DFT results

zinc-blende gallium(III) arsenide(110) slab, thickness t = 4.0 Å
functional: SCAN
conduction band minimum below the vacuum level: 3.7 eV
experiment: electron affinity 4.07 eV (single crystal, (110) face, photoelectric threshold minus gap)

Ge<sub>6</sub>Te<sub>5</sub>S, 2D slab
functional: PW91
conduction band minimum below the vacuum level: 3.4 eV

ordered W<sub>0.5</sub>Mo<sub>0.5</sub>Te<sub>2</sub> (space group Cm, No. 8), 2D slab, 1 layer thick
functional: r²SCAN
conduction band minimum below the vacuum level: 3.8 eV

SnSiO4 (space group Cmmm), (010) surface, 9.6 Å film
functional: HSE06@PBE
conduction band minimum below the vacuum level: 5.0 eV

AlIn<sub>2</sub>N<sub>3</sub>, (100)-oriented slab, ~10 Å thick, indexed on the ordered crystal's axes, outermost In replaced by Sc
functional: GGA-PBEsol
conduction band minimum below the vacuum level: 2.1 eV

Cd₄SSeTe₂ (010) (space group Cm), 4.4 Å film
functional: GGA-PBE
conduction band minimum below the vacuum level: 3.5 eV

CdI2-type magnesium iodide (space group P-3m1, No. 164), 2D slab, N = 2 layers
functional: LDA+SOC
conduction band minimum below the vacuum level: 3.1 eV

BPS<sub>4</sub> (boron thiophosphate) (space group I-4, No. 82), (100) surface, thickness t = 13.2 Å
functional: r²SCAN
conduction band minimum below the vacuum level: 3.4 eV

ordered GaTe<sub>0.5</sub>Se<sub>0.5</sub> (space group P-3m1, No. 164), 2D slab, N = 2 layers
functional: HSE06@PBE
conduction band minimum below the vacuum level: 3.6 eV

α-cadmium(II) sulfate(100) slab, thickness t = 6.6 Å
functional: GGA-PBEsol
conduction band minimum below the vacuum level: 4.8 eV

GaBi (gallium bismuthide), (110)-oriented slab, ~9 Å thick, outermost Bi replaced by As
functional: HSEsol
conduction band minimum below the vacuum level: 4.4 eV

Sn<sub>7</sub>S<sub>2</sub>Se<sub>5</sub>(110) slab (space group C2/m, No. 12), thickness t = 8.1 Å
functional: GGA-PBEsol
conduction band minimum below the vacuum level: 4.1 eV

ordered Mg<sub>0.8</sub>Zn<sub>0.2</sub>O(110) slab (space group I4/mmm, No. 139), thickness t = 4.2 Å
functional: GGA-PBEsol
conduction band minimum below the vacuum level: 2.5 eV

WCu<sub>2</sub>P<sub>2</sub>Cl<sub>2</sub>, tantalum substitutional on tungsten (Ta<sub>W</sub>) in a sheet, substituted fraction x = 1/4
functional: HSE
remark: doubtful
conduction band minimum below the vacuum level: 4.0 eV

CdZnSe2 (space group P3m1), (11-20) surface, 8.4 Å film
functional: GGA-PBEsol
conduction band minimum below the vacuum level: 4.2 eV

ordered Mg<sub>0.5</sub>Zn<sub>0.5</sub>O(11-20) slab (space group P3m1, No. 156), thickness t = 9.9 Å
functional: GGA-PBE
conduction band minimum below the vacuum level: 3.7 eV

tetragonal TlSe (space group I4/mcm), (101) surface, 5.4 Å film
functional: GGA-PBE
conduction band minimum below the vacuum level: 4.5 eV

BiSbSe<sub>3</sub> (space group R3m, No. 160), 2D slab, N = 3 layers
functional: GGA-PBE
remark: doubtful
conduction band minimum below the vacuum level: 5.1 eV

diamond cubic silicon(001) slab (space group Fd-3m, No. 227), H-terminated 16.3 Å slab
functional: HSE06@PBE
conduction band minimum below the vacuum level: 3.7 eV

zinc-blende ZnSe(110) slab, thickness t = 10.0 Å
functional: TPSS
conduction band minimum below the vacuum level: 3.7 eV
experiment: electron affinity 4.12 eV ((110) face, photoemission ionisation energy minus band gap)

InSbSeTe<sub>2</sub> (space group R3m, No. 160), 2D slab, 1 layer thick
functional: LDA+SOC
remark: doubtful
conduction band minimum below the vacuum level: 4.6 eV

RuMoSr<sub>2</sub>O<sub>6</sub>(100) slab (space group I4/m, No. 87), thickness t = 8.4 Å
functional: GGA-PBE
conduction band minimum below the vacuum level: 3.9 eV

Zr<sub>3</sub>Se<sub>2</sub>S<sub>4</sub>, 2D slab
functional: LDA
conduction band minimum below the vacuum level: 5.4 eV

Bi₂SSeTe (space group R3m), 2D form, 2 layers
functional: r²SCAN+D3(BJ)+SOC
remark: doubtful
conduction band minimum below the vacuum level: 5.4 eV

ZnBeO<sub>2</sub>(11-20) slab (space group P3m1, No. 156), thickness t = 5.9 Å
functional: LDA
conduction band minimum below the vacuum level: 3.6 eV

ZrSiO<sub>4</sub> (zirconium orthosilicate), (110)-oriented slab, ~9 Å thick
functional: GGA-PBEsol
conduction band minimum below the vacuum level: 3.6 eV

Ge2SSe (space group P21/m), sheet, 1 layer
functional: rev-vdW-DF2
conduction band minimum below the vacuum level: 3.5 eV

ordered GeS<sub>0.2</sub>Te<sub>0.8</sub>(010) slab (space group Cm, No. 8), thickness t = 4.1 Å
functional: GGA-PBEsol
conduction band minimum below the vacuum level: 4.0 eV

AlVO<sub>4</sub> (aluminum orthovanadate) (space group I-4m2, No. 119), (100) surface, thickness t = 7.4 Å
functional: HSE
conduction band minimum below the vacuum level: 6.4 eV

Bi<sub>4</sub>Sb<sub>2</sub>Te<sub>3</sub>S<sub>6</sub>, 2D slab
functional: r²SCAN
conduction band minimum below the vacuum level: 4.8 eV

CsCl-type CsBr (space group Pm-3m), (110) surface, 12.0 Å film
functional: SCAN
conduction band minimum below the vacuum level: 0.7 eV

Bi<sub>2</sub>Sb<sub>2</sub>SeS<sub>5</sub>, 2D slab
functional: GGA-PBE
remark: doubtful
conduction band minimum below the vacuum level: 5.3 eV